Calculated properties

ZrNb₂WC₄ in C2/m, monoclinic was studied in HISS, where its theoretical E_g equals 0.00 eV. Within rSCAN, K₂InAsI₆ in R3, rhombohedral (remark: doubtful: it includes the strain energy of another functional's geometry) is found to have a formation energy of -0.97 eV per atom. ZrScRu₇ in Cm, monoclinic was studied in SevenNet-l3i5 (machine-learned potential) (remark: without LO-TO splitting), where its highest Γ-point phonon frequency equals 309 1/cm. Ag in R-3m, rhombohedral was studied in SOGGA, where its volume equals 16.4 Å³ per atom. When Ag (Fm-3m) is measured, the volume is 17.05 Å³/atom (293 K, diffraction). Within WC, HfIrIn₅ in P4/mmm, tetragonal is found to have a density of states within about 0.2 eV of the Fermi energy of 0.452 states/eV per atom. Within r²SCAN-L, In₃AlN₂As₂ in Pmm2, orthorhombic (lattice parameters set to In₃AlN₂P₂ values) is found to have a density of states within about 0.2 eV of the Fermi energy of 0.126 states/eV per atom. A two-dimensional structure of MoReSe₄ (+0.5% uniaxial strain along the shortest lattice vector) was studied in r2SCAN meta-GGA, where its workfunction equals 4.40 eV. Within HSE06 hybrid DFT, CoCl₃ in R-3, rhombohedral is found to have a theoretical minimum direct band gap of 3.173 eV and a median ħω of optical transitions of 6.148 eV. Within r2SCAN meta-GGA, CdPbTeO₆ in P312, trigonal (lattice parameters set to MnPbTeO₆ values) is found to have a density of states within about 0.2 eV of the Fermi energy of 0.441 states/eV per atom. Within optB88-vdW, MgNb₂S₄ in Pnnm, orthorhombic is found to have a theoretical minimum direct band gap of 0.968 eV. Within HSE06 hybrid DFT, Li₇Cu in Cmmm, orthorhombic (remark: doubtful: the k-mesh, or the interpolation on it, may be too coarse) is found to have a density of states within about 0.2 eV of the Fermi energy of 0.374 states/eV per atom. LaSO in Cmce (-1.2% biaxial strain in the (010) plane) was studied in r2SCAN meta-GGA (remark: doubtful), where its harmonic mean of the directional hole effective masses equals 0.969 m0. ordered Sn₁.₅Si₁.₅Pb₂ in Imm2, orthorhombic was studied in DFT (PBEsol), where its formation energy equals 0.30 eV per atom. KAg3CdC6N6 in P312 (+0.5% biaxial strain in the (0001) plane) was studied in MACE-MPA-0 (machine-learned potential) (remark: doubtful: it relaxed to a cell whose proportions differ from the given one's by over 8%), where its E_strained − E_unstrained equals 0.051 meV atom⁻¹ and its half-trace of the in-plane stress tensor (compression negative) equals 0.075 GPa. Within r2SCAN meta-GGA, UCu4Al8 in I4/mmm (remark: doubtful: the cell isn't fully relaxed) is found to have a formation energy of -0.28 eV per atom. VW₄Ge₃ in I4/mcm, tetragonal (-0.75% biaxial strain parallel to (001)) was studied in DFT (PBEsol) (remark: doubtful: the average over energy may be far from the value at the Fermi level itself, and can even change the other way), where its density of states within about 0.4 eV of the Fermi energy equals 0.543 states/eV per atom. IrNi3Ge2Si2 in Pm was studied in rSCAN, where its density of states within about 0.2 eV of the Fermi energy equals 0.269 states/eV per atom. Ga₄Fe₄C in I4/mmm, tetragonal was studied in DFT (PBEsol), where its formation energy equals 0.22 eV per atom. La₂Rh₄FeAs₃ in P-4m2, tetragonal was studied in HSE06 hybrid DFT, where its formation energy equals -1.09 eV per atom. Within DFT-LDA, Ta₃Nb₂CrC₆ in P3m1, trigonal (-4.5% axial strain along [1-100] at fixed cross-section) is found to have a net magnetic moment μ of 0.10 μB/atom. Within r2SCAN meta-GGA, RbCrVCl₆ in P-31c, trigonal (+1% biaxial strain parallel to (0001)) is found to have a volume of 28.3 Å³ per atom. Within DFT-LDA, MoCo5 in Cmmm (on the lattice of FeCo5) is found to have a net magnetic moment μ of 0.54 μB/atom. CuCd₂InSe₄ in Cm, monoclinic was studied in SOGGA, where its volume equals 25.8 Å³ per atom. Within PET-OMat-S (machine-learned potential), Na₃LuCl₆ in R3, rhombohedral is found to have a Hill-averaged shear modulus G_H of 8.68 GPa, a Young's modulus E in the Hill approximation of 22.88 GPa, an elastic tensor component C11 of 33.14 GPa, an elastic tensor component C12 of 16.38 GPa, an elastic tensor component C13 of 14.95 GPa and an elastic tensor component C33 of 30.65 GPa.